Calculated properties

monoclinic AgBiO2(010) (No. 12), 5.3 Å thick film by hybrid DFT (HSE06) => E_vac − E_VBM 5.33 eV
InAlO3 (Cc), (010) surface, 9.2 Å film by DFT-PBE => E_vac − E_VBM 6.56 eV
wolframite-type scandium orthotantalate(001) (No. 13), 10.1 Å thick film by HSE03 => E_vac − E_VBM 7.55 eV
rhombohedral ordered Ga0.5Al0.5Sb(11-20) (No. 160), 8.8 Å thick film by HSE06@PBE => E_vac − E_VBM 4.96 eV
moly disulfide, Nb_{Mo} in a sheet, site fraction 1/12 by r2SCAN+D3(BJ)-ATM => E_vac − E_VBM 6.04 eV
ordered Hf0.5Zr0.5SeS, 2D form by DFT-PBEsol => E_vac − E_VBM 5.73 eV
beta-PtI2 (P21/c), (001) surface, 6.7 Å film by DFT (LDA) => E_vac − E_VBM 5.48 eV
zinc-blende ZnS(110), 3.9 Å thick film by DFT-PBE => E_vac − E_VBM 6.14 eV; vs experiment: ionisation energy = 7.5 eV ((110) face, photoemission)